Na4Si3Ge (Pmm2) (-0.5% biaxial strain in the (010) plane) was studied in PBEsol, where its volume per atom equals 23.6 Å^3/atom.
Ag2 Li1 Pt9 (P3̄m1) (-0.8% biaxial strain parallel to (0001)) was studied in r2SCAN, where its volume per atom equals 15.1 Å^3/atom.
Within rigid-ion Morse (force field), Ba2 O6 Sn1 Ti1 (P4/mmm) (initial structure: P4/mmm) is found to have a volume per atom of 13.4 Å^3/atom.
Within r2SCAN, calcite-type aluminum orthoborate is found to have a volume per atom of 7.9 Å^3/atom. Experimentally, AlBO3 (R-3c) has a volume of 7.91 Å³/atom (diffraction).